We ran PBEsol on nickel bismuthide (NiBi) in Fm-3m (fixed CuBi cell) and found that its net spin moment is 0.00 μ_B/atom. When SrGeO3 in R32 (at 5 GPa) is calculated with PBE, the V/N is 12.7 Å3/atom. As measured, SrGeO3 (C2/c) at ambient pressure has a volume of 15.91 Å³/atom (293 K, diffraction). We ran SCAN on ordered Al0.5In1.5NAs in Pm (-2.25% axial strain along [100] at fixed cross-section) and found that its N(E) within ~0.2 eV of E_F is 0.101 states/eV per atom. When MoZn3 in Pm-3m is calculated with SevenNet-l3i5 (machine-learned potential), the G_H is 34.23 GPa, the Young's modulus E in the Hill approximation is 94.61 GPa, the elastic stiffness constant C11 is 148.0 GPa, the elastic stiffness constant C12 is 126.6 GPa, the elastic stiffness constant C44 is 70.65 GPa and the Hill-averaged Poisson ratio is 0.382. We ran r2SCAN on ScAu2FeO4 in C2/m (+0.5% equibiaxial strain in (001)) and found that its first-shell Fe bond distance (max.) is 2.066 Å and its lattice strain Δd/d_0 of the (001) planes is -0.279 %. We ran PET-OMAD-S (machine-learned potential) on ordered W0.75Mo0.25 in P2/m (-2.4% equibiaxial strain in (100)) and found that its strain-induced change in total energy is 25.64 meV atom⁻¹ and its average in-plane stress (σ_xx + σ_yy)/2 (tensile > 0) is -11.13 GPa. We ran PBE on ordered Al0.2Sc0.8N in I4/m (uniaxial strain ∥ [001]: +1.5%) and found that its calculated minimum direct band gap is 1.210 eV. When TaMoN2 in P-6m2 is calculated with vdW-DF-cx, the N(E) within ~0.2 eV of E_F is 0.452 states/eV per atom and the average v_F is 4.807 10⁵ m/s. When cubic perovskite AgMgF3 is calculated with PET-MAD-S 1.6 (machine-learned potential), the V/N is 11.9 Å3/atom. We ran PBE on Si2GeO6 in C2 (uniaxial strain ∥ [100]: -0.75%) and found that its a is 8.745 Å, its cell length b is 5.009 Å, its unit-cell parameter c is 5.584 Å, its volumetric mass density is 3.052 g/cc and its nearest-neighbor distance averaged over all atoms is 1.645 Å. We ran r2SCAN+rVV10 on Mo6PtAl in Pm-3 (remark: doubtful: it includes the strain energy of another functional's geometry) and found that its ΔE_f is -0.19 eV/atom. We ran PBE+D3(BJ) on SrMg2As2 in P-3m1 and found that its harmonic mean of the directional hole effective masses is 0.242 m_0. When NaGe5 in P-421m (uniaxial strain ∥ [110]: +2%) is calculated with LDA (remark: doubtful), the strain-induced change in total energy is 3.174 meV atom⁻¹. When MnFeCo2Ni4 in Pmm2 (uniaxial strain ∥ [100]: +2%) is calculated with PBE, the a is 3.646 Å, the cell length b is 4.964 Å, the unit-cell parameter c is 4.993 Å, the volumetric mass density is 8.515 g/cc, the nearest-neighbor distance averaged over all atoms is 2.471 Å and the shortest Co–neighbor distance in the first coordination shell is 2.453 Å. When Li2GeWO6 in P4/m is calculated with PBE, the calculated minimum direct band gap is 2.326 eV. We ran PET-OMat-S (machine-learned potential) on Si2CGe in R3m (uniaxial strain ∥ [0001]: -1.5%) and found that its V/N is 15.3 Å3/atom.